Computed values

Compound; Symmetry; Case; Theory; Result; expt.
CoFeVGe; #216; -1.5% axial strain in the [111] direction; DFT-PBE; "a-axis length 5.749 Å; crystallographic density Dx 8.335 g/cm3; avg. NN distance rNN 2.449 Å; shortest Ge nearest-neighbour distance 2.455 Å; d_max from Ge to its first coordination shell 2.501 Å; mean transverse strain ε_trans 0.428 %"; -
Mn3RhN; Pm-3m; at 3 GPa; DFT (LDA); "a-axis length 3.668 Å; crystallographic density Dx 9.483 g/cm3; avg. NN distance rNN 1.986 Å; shortest Mn nearest-neighbour distance 1.834 Å; d_max from Mn to its first coordination shell 1.834 Å; volume change -0.859 %"; -
HfGeSi4N8; #160; -; DFT (LDA); "a-axis length 5.656 Å; unit-cell edge length c 14.06 Å; crystallographic density Dx 6.083 g/cm3; avg. NN distance rNN 1.852 Å; shortest Hf nearest-neighbour distance 2.054 Å; d_max from Hf to its first coordination shell 2.091 Å"; -
CaRbBr2I; #51; +1.2% axial strain in the [001] direction; DFT-PBE; "a-axis length 8.404 Å; b lattice parameter 5.700 Å; unit-cell edge length c 8.595 Å; crystallographic density Dx 3.325 g/cm3; avg. NN distance rNN 3.086 Å; shortest Rb nearest-neighbour distance 3.703 Å"; -
MnCs2S2; #72; -1% axial strain in the [001] direction; DFT-PBE; "a-axis length 7.489 Å; b lattice parameter 14.00 Å; unit-cell edge length c 6.460 Å; crystallographic density Dx 3.773 g/cm3; avg. NN distance rNN 2.882 Å; shortest S nearest-neighbour distance 2.449 Å"; MnCs2S2 (Ibam): a = 7.589, b = 13.781, c = 6.414 Å (diffraction, on the paper's own axes)
NiFeGe; #194; (11-20)-plane biaxial strain: +2.4%; DFT-PBE; "a-axis length 4.127 Å; unit-cell edge length c 5.226 Å; crystallographic density Dx 8.282 g/cm3; avg. NN distance rNN 2.433 Å; shortest Ni nearest-neighbour distance 2.344 Å; d_max from Ni to its first coordination shell 2.740 Å"; unstrained NiFeGe (MnGeNi type, hexagonal, P63/mmc): a = 4.016, c = 5.082 Å
Fe2P-type Pt2Ge; -; +1.5% axial strain in the [1-100] direction; DFT-PBEsol; "a-axis length 6.850 Å; unit-cell edge length c 3.408 Å; crystallographic density Dx 16.82 g/cm3; avg. NN distance rNN 2.486 Å; shortest Pt nearest-neighbour distance 2.433 Å; d_max from Pt to its first coordination shell 2.883 Å"; unstrained Pt2Ge (Fe2P type, P-62m): a = 6.68, c = 3.53 Å
Ni2Pt3Fe; #47; -; DFT-PBE; "a-axis length 2.717 Å; b lattice parameter 3.678 Å; unit-cell edge length c 16.34 Å; crystallographic density Dx 15.43 g/cm3; avg. NN distance rNN 2.649 Å"; -
layered hexagonal aluminum nitride; -; +2.4% axial strain in the [0001] direction; DFT-PBE; "a-axis length 3.294 Å; unit-cell edge length c 4.288 Å; crystallographic density Dx 3.380 g/cm3; avg. NN distance rNN 1.902 Å; shortest N nearest-neighbour distance 1.902 Å; d_max from N to its first coordination shell 2.144 Å"; unstrained AlN (wurtzite, P63mc): density 3.26 g/cm³ (300 K)
FeCo; #65; -; DFT-PBEsol; "a-axis length 2.779 Å; b lattice parameter 3.975 Å; unit-cell edge length c 3.939 Å; crystallographic density Dx 8.761 g/cm3; avg. NN distance rNN 2.410 Å; minimum distance from Co to any other atom 2.410 Å"; FeCo (phase not stated): density 8.3 g/cm³ (Permendur, nominal 50% Co)
FeMoB2; #26; (100)-plane biaxial strain: -1%; DFT-PBEsol; "a-axis length 2.998 Å; b lattice parameter 4.283 Å; unit-cell edge length c 5.612 Å; crystallographic density Dx 7.992 g/cm3; avg. NN distance rNN 1.985 Å; shortest Mo nearest-neighbour distance 2.247 Å"; -
Ga4TeSeS2; #156; (0001)-plane biaxial strain: -1%; PBE+D3(BJ); "a-axis length 3.738 Å; unit-cell edge length c 15.92 Å; crystallographic density Dx 4.739 g/cm3; avg. NN distance rNN 2.442 Å; shortest Te nearest-neighbour distance 2.595 Å; d_max from Te to its first coordination shell 2.595 Å"; -
LiLaHfZrO6; I-4; -; DFT-PBE; "a-axis length 5.694 Å; unit-cell edge length c 8.292 Å; crystallographic density Dx 6.320 g/cm3; avg. NN distance rNN 2.166 Å"; -
AlAgLi2; #225; -; DFT-PBE; "a-axis length 6.288 Å; crystallographic density Dx 3.973 g/cm3; avg. NN distance rNN 2.723 Å"; -
cubic perovskite PbSnO3; Pm-3m; -; DFT-PBEsol; "a-axis length 4.075 Å; crystallographic density Dx 9.174 g/cm3; avg. NN distance rNN 2.206 Å"; PbSnO3 (phase not stated): density 8.1 g/cm³
titanium orthosilicate (TiSiO4); #164; -; DFT-r2SCAN; "a-axis length 5.423 Å; unit-cell edge length c 9.501 Å; crystallographic density Dx 1.920 g/cm3; avg. NN distance rNN 1.686 Å"; -
GeSi3; #8; -; DFT-PBEsol; "a-axis length 20.18 Å; b lattice parameter 3.893 Å; unit-cell edge length c 6.729 Å; crystallographic density Dx 3.136 g/cm3; avg. NN distance rNN 2.363 Å; ∠(a, c) of the conventional cell 109.4 deg"; -
rhenium (Re); #225; -; DFT-PBE; "a-axis length 3.914 Å; crystallographic density Dx 20.63 g/cm3; avg. NN distance rNN 2.768 Å"; Re (P63/mmc): density 20.8 g/cm³ (298 K)
Nb2CN; P3m1; +1.2% uniaxial strain along [1-100]; DFT-PBEsol; "a-axis length 3.287 Å; unit-cell edge length c 5.768 Å; crystallographic density Dx 6.584 g/cm3; avg. NN distance rNN 2.018 Å; shortest N nearest-neighbour distance 2.015 Å; d_max from N to its first coordination shell 2.086 Å"; -
GaAl2YN4; #65; -; DFT-PBE; "a-axis length 6.192 Å; b lattice parameter 8.659 Å; unit-cell edge length c 3.139 Å; crystallographic density Dx 5.300 g/cm3; avg. NN distance rNN 2.131 Å; shortest N nearest-neighbour distance 2.062 Å"; -
W2MoSi6; C222; +0.8% uniaxial strain along [100]; DFT-PBE; "a-axis length 4.653 Å; b lattice parameter 7.999 Å; unit-cell edge length c 6.621 Å; crystallographic density Dx 8.518 g/cm3; avg. NN distance rNN 2.574 Å; shortest Si nearest-neighbour distance 2.567 Å"; -
Ni2PdPtGe4; #6; -3% axial strain in the [001] direction; DFT-PBE; "a-axis length 5.657 Å; b lattice parameter 3.652 Å; unit-cell edge length c 5.884 Å; crystallographic density Dx 9.691 g/cm3; avg. NN distance rNN 2.438 Å; shortest Ni nearest-neighbour distance 2.440 Å"; -
Ag2H2PCl; #6; -; PBE+D3(BJ); "a-axis length 3.761 Å; b lattice parameter 4.585 Å; unit-cell edge length c 6.239 Å; crystallographic density Dx 4.481 g/cm3; avg. NN distance rNN 1.679 Å; ∠(a, c) of the conventional cell 101.8 deg"; -
Al2GaPAs2; #156; at p = 2 GPa; DFT-PBEsol; "a-axis length 3.931 Å; unit-cell edge length c 9.617 Å; crystallographic density Dx 3.929 g/cm3; avg. NN distance rNN 2.392 Å; shortest Ga nearest-neighbour distance 2.418 Å; d_max from Ga to its first coordination shell 2.427 Å"; -